Simulation summary

Within PET-OMat-S+D3(BJ) (machine-learned potential), BiSbSeTe2 (R3m) is found to have a shear modulus (Hill average) of 22.03 GPa, a Young's modulus (Hill average) of 56.59 GPa, an elastic constant C11 of 81.99 GPa, an elastic constant C12 of 25.84 GPa, an elastic constant C13 of 33.03 GPa and an elastic constant C33 of 52.40 GPa.
ZrSnN₂Cl₂ (C2/m) was studied in PET-OMat-S+D3(BJ) (machine-learned potential), where its shear modulus (Hill average) equals 16.17 GPa, its Young's modulus (Hill average) equals 43.66 GPa and its Poisson's ratio (Hill average) equals 0.350.
Within LDA, the lead tin selenide PbSn₄Se₅ (I4/mmm) is found to have a shear modulus (Hill average) of 34.73 GPa, a Young's modulus (Hill average) of 87.29 GPa, an elastic constant C11 of 104.3 GPa, an elastic constant C12 of 63.50 GPa, an elastic constant C13 of 11.77 GPa and an elastic constant C33 of 155.7 GPa.
Within PET-OMat-S (machine-learned potential), Ti₄CN₃ (P4/mmm) is found to have a shear modulus (Hill average) of 173.8 GPa, a Young's modulus (Hill average) of 427.5 GPa, an elastic constant C11 of 488.4 GPa, an elastic constant C12 of 171.0 GPa, an elastic constant C13 of 135.2 GPa and an elastic constant C33 of 515.6 GPa.
the hafnium zirconium titanium nitride HfZrTiN₃ (P3m1) was studied in PET-MAD-S 1.6 (machine-learned potential), where its shear modulus (Hill average) equals 139.1 GPa, its Young's modulus (Hill average) equals 345.5 GPa, its elastic constant C11 equals 392.9 GPa, its elastic constant C12 equals 116.0 GPa, its elastic constant C13 equals 154.9 GPa and its elastic constant C33 equals 368.4 GPa.
Within PET-OMAD-S (machine-learned potential), ordered In₀.₄Ga₀.₆As₀.₈Sb₀.₂ (R3m) is found to have a shear modulus (Hill average) of 27.60 GPa, a Young's modulus (Hill average) of 70.81 GPa, an elastic constant C11 of 95.62 GPa, an elastic constant C12 of 34.79 GPa, an elastic constant C13 of 30.08 GPa and an elastic constant C33 of 108.0 GPa.
Within MACE-MPA-0 (machine-learned potential), ordered Hf₀.₂₅Zr₀.₇₅O₂ (P1) is found to have a shear modulus (Hill average) of 80.74 GPa, a Young's modulus (Hill average) of 212.4 GPa, a highest zone-centre vibration of the computed cell of 692.8 cm⁻¹, an energy of mixing from HfO2 and ZrO2 in the P21/c structure of 1.077 meV/atom, a Poisson's ratio (Hill average) of 0.315 and a longitudinal speed of sound in a polycrystal of 6.734 km/s.
Within PBE, the sodium copper chloride NaCuCl₂ (P3m1) is found to have a shear modulus (Hill average) of 3.14 GPa, a Young's modulus (Hill average) of 9.07 GPa, an elastic constant C11 of 36.10 GPa, an elastic constant C12 of 23.43 GPa and an elastic constant C13 of 19.52 GPa.
Within PET-OMAD-S (machine-learned potential), ordered In₀.₂₅Ga₀.₅Al₀.₂₅Sb₀.₅As₀.₅ (Cm) is found to have a shear modulus (Hill average) of 28.09 GPa, a Young's modulus (Hill average) of 71.57 GPa, a highest zone-centre vibration of the computed cell of 345.4 cm⁻¹, an energy of mixing from InGa2AlSb4 and InGa2AlAs4 in the Cm structure of 17.02 meV/atom, a Poisson's ratio (Hill average) of 0.274 and a Vickers hardness (empirical estimate) of 4.242 GPa.
In₆P₃Sb₂As (Cm) was studied in PBEsol (remark: doubtful), where its shear modulus (Hill average) equals 23.00 GPa, its Young's modulus (Hill average) equals 60.47 GPa, its Poisson's ratio (Hill average) equals 0.314, its Vickers hardness (empirical estimate) equals 3.473 GPa, its longitudinal speed of sound in a polycrystal equals 4.009 km/s and its transverse speed of sound in a polycrystal equals 2.086 km/s.
Within MACE-MPA-0 (machine-learned potential), HfZrSiGeO8 (I-4) is found to have a shear modulus (Hill average) of 90.69 GPa, a Young's modulus (Hill average) of 238.8 GPa, an elastic constant C11 of 389.3 GPa, an elastic constant C12 of 165.6 GPa, an elastic constant C13 of 142.1 GPa and an elastic constant C33 of 298.1 GPa.
Within PET-OMat-S (machine-learned potential), ordered SrCaSn₀.₇₅Ge₀.₂₅ (Pm) is found to have a shear modulus (Hill average) of 17.87 GPa, a Young's modulus (Hill average) of 44.28 GPa, a highest zone-centre vibration of the computed cell of 183.5 cm⁻¹, an energy of mixing from SrCaSn and SrCaGe in the Pnma structure of 5.085 meV/atom, a Poisson's ratio (Hill average) of 0.239 and a longitudinal speed of sound in a polycrystal of 3.705 km/s.
Within MACE-MPA-0 (machine-learned potential), TiMo₃CN (Imm2) is found to have a shear modulus (Hill average) of 79.19 GPa and a Young's modulus (Hill average) of 210.8 GPa.
ordered Hf₀.₅Zr₂.₅N₂ (Pm) was studied in PET-MAD-S 1.6 (machine-learned potential), where its shear modulus (Hill average) equals 94.66 GPa, its Young's modulus (Hill average) equals 233.7 GPa, its highest zone-centre vibration of the computed cell equals 461.3 cm⁻¹, its energy of mixing from Hf3N2 and Zr3N2 in the R-3m structure equals -2.305 meV/atom, its Poisson's ratio (Hill average) equals 0.234 and its longitudinal speed of sound in a polycrystal equals 5.908 km/s.
ZnSiO₃ (zinc metasilicate) (R32) was studied in rigid-ion Morse (force field), where its shear modulus (Hill average) equals 73.54 GPa, its Young's modulus (Hill average) equals 198.5 GPa, its elastic constant C11 equals 344.5 GPa, its elastic constant C12 equals 187.6 GPa, its elastic constant C13 equals 110.3 GPa and its elastic constant C33 equals 473.0 GPa.
the Au-Cu-Sn compound AuCuSn₂ (R3) was studied in PET-MAD-S 1.6 (machine-learned potential), where its shear modulus (Hill average) equals 24.03 GPa, its Young's modulus (Hill average) equals 65.72 GPa, its elastic constant C11 equals 110.2 GPa, its elastic constant C12 equals 80.45 GPa, its elastic constant C13 equals 53.23 GPa and its elastic constant C33 equals 150.8 GPa.
ordered Sn₀.₂₅Ge₀.₅₆₂₅Si₀.₁₈₇₅ (P3m1) was studied in GFN1-xTB (tight binding), where its shear modulus (Hill average) equals 23.38 GPa, its Young's modulus (Hill average) equals 62.46 GPa, its elastic constant C11 equals 91.03 GPa, its elastic constant C12 equals 50.54 GPa, its elastic constant C13 equals 42.38 GPa and its elastic constant C33 equals 119.6 GPa.
Within PBE, Ca3GeS (Pm-3m) (remark: doubtful: differences from other cells or methods may come from unequal k-meshes, smearings or other settings) is found to have a shear modulus (Hill average) of 26.86 GPa, a Young's modulus (Hill average) of 65.29 GPa, an elastic constant C11 of 103.0 GPa, an elastic constant C12 of 5.80 GPa, an elastic constant C44 of 17.65 GPa and a Poisson's ratio (Hill average) of 0.215.
Within PBEsol, Cd₆SSe₃Te₂ (P3m1) is found to have a shear modulus (Hill average) of 13.97 GPa, a Young's modulus (Hill average) of 38.25 GPa, an elastic constant C11 of 67.91 GPa, an elastic constant C12 of 41.46 GPa and an elastic constant C13 of 35.13 GPa.
Within GFN1-xTB (tight binding), MgCdGa4O8 (R3m) is found to have a shear modulus (Hill average) of 33.06 GPa, a Young's modulus (Hill average) of 89.20 GPa, an elastic constant C11 of 161.4 GPa, an elastic constant C12 of 76.00 GPa, an elastic constant C13 of 67.20 GPa and an elastic constant C33 of 145.2 GPa.
Pd4Se5S3 (R3) was studied in SevenNet-0 (machine-learned potential), where its shear modulus (Hill average) equals 6.73 GPa, its Young's modulus (Hill average) equals 19.64 GPa, its highest zone-centre vibration of the computed cell equals 232.7 cm⁻¹, its Poisson's ratio (Hill average) equals 0.458, its longitudinal speed of sound in a polycrystal equals 3.629 km/s and its transverse speed of sound in a polycrystal equals 1.008 km/s.
ordered Sn₀.₀₆₂₅Si₀.₄₃₇₅Ge₀.₅ (F-43m) was studied in MACE-MPA-0 (machine-learned potential), where its shear modulus (Hill average) equals 37.02 GPa, its Young's modulus (Hill average) equals 94.42 GPa, its elastic constant C11 equals 106.1 GPa, its elastic constant C12 equals 52.06 GPa, its elastic constant C44 equals 45.70 GPa and its Poisson's ratio (Hill average) equals 0.275.
ordered Cd₀.₄Zn₀.₆S₀.₈Se₀.₂ (R3m) was studied in PBEsol, where its shear modulus (Hill average) equals 24.55 GPa, its Young's modulus (Hill average) equals 65.63 GPa, its elastic constant C11 equals 98.97 GPa and its elastic constant C12 equals 51.54 GPa.
zinc-blende InAs (F-43m) was studied in PBE (remark: doubtful: the k-mesh, or the interpolation on it, may be too coarse), where its shear modulus (Hill average) equals 20.05 GPa, its Young's modulus (Hill average) equals 52.83 GPa, its elastic constant C11 equals 66.33 GPa, its elastic constant C12 equals 39.34 GPa, its elastic constant C44 equals 26.14 GPa and its Poisson's ratio (Hill average) equals 0.318. In the lab, it shows a shear modulus of 29.5 GPa (isotropic average of measured elastic constants), a Young's modulus of 76 GPa (polycrystal), a C11 of 83.29 GPa, a C12 of 45.3 GPa (cubic ZnS structure), a C44 of 39.6 GPa (single crystal, 300 K) and a Poisson's ratio of 0.3.
Within PET-OMat-S+D3(BJ) (machine-learned potential), SnPtS4 (P2/m) is found to have a shear modulus (Hill average) of 31.26 GPa, a Young's modulus (Hill average) of 77.01 GPa and a Poisson's ratio (Hill average) of 0.232.
Within PET-OMAD-S+D3(BJ) (machine-learned potential), ordered AlAs₀.₁₂₅P₀.₁₂₅Sb₀.₇₅ (Amm2) is found to have a shear modulus (Hill average) of 29.69 GPa, a Young's modulus (Hill average) of 76.46 GPa, a highest zone-centre vibration of the computed cell of 397.6 cm⁻¹, an energy of mixing from Al4PSb3 and Al4AsSb3 in the Pmm2 structure of 0.237 meV/atom, a Poisson's ratio (Hill average) of 0.288 and a Vickers hardness (empirical estimate) of 4.483 GPa.
cubic gallium monophosphide was studied in GFN1-xTB (tight binding), where its shear modulus (Hill average) equals 37.02 GPa, its Young's modulus (Hill average) equals 94.26 GPa, its elastic constant C11 equals 104.3 GPa, its elastic constant C12 equals 51.71 GPa, its elastic constant C44 equals 46.52 GPa and its Poisson's ratio (Hill average) equals 0.273. Measurements on it find a shear modulus of 58 GPa (zincblende, isotropic polycrystal average), a Young's modulus of 140 GPa, a C11 of 140.5 GPa (298 K), a C12 of 62.53 GPa (single crystal, 300 K), a C44 of 70 GPa and a Poisson's ratio of 0.31 (single crystal).
Ge₇C (Cm) was studied in PET-OMat-S (machine-learned potential), where its shear modulus (Hill average) equals 48.40 GPa and its Young's modulus (Hill average) equals 117.3 GPa.
Within PBEsol, AgInAsCl (P3m1) is found to have a shear modulus (Hill average) of 14.58 GPa, a Young's modulus (Hill average) of 39.31 GPa, an elastic constant C11 of 70.39 GPa and an elastic constant C12 of 35.77 GPa.
Within MACE-MPA-0 (machine-learned potential), the barium zirconium aluminum silicide BaZrAl₄Si₄ (P2/m) is found to have a shear modulus (Hill average) of 34.92 GPa, a Young's modulus (Hill average) of 89.92 GPa, a highest zone-centre vibration of the computed cell of 375.7 cm⁻¹, a Poisson's ratio (Hill average) of 0.287, a longitudinal speed of sound in a polycrystal of 5.727 km/s and a transverse speed of sound in a polycrystal of 3.128 km/s.
Within PET-OMat-S (machine-learned potential), the Co-Ir compound CoIr₃ (Pm-3m) is found to have a shear modulus (Hill average) of 167.9 GPa, a Young's modulus (Hill average) of 417.5 GPa, an energy of mixing from Ir and Co in the Fm-3m structure of 33.81 meV/atom, a Poisson's ratio (Hill average) of 0.243, a longitudinal speed of sound in a polycrystal of 5.060 km/s and a transverse speed of sound in a polycrystal of 2.947 km/s.
Within SevenNet-l3i5 (machine-learned potential), ordered RbCd₄As₂.₅P₀.₅ (Pm) is found to have a shear modulus (Hill average) of 13.47 GPa, a Young's modulus (Hill average) of 34.97 GPa, a highest zone-centre vibration of the computed cell of 235.8 cm⁻¹, an energy of mixing from RbCd4As3 and RbCd4P3 in the R-3m structure of -0.445 meV/atom, a Poisson's ratio (Hill average) of 0.298 and a longitudinal speed of sound in a polycrystal of 2.934 km/s.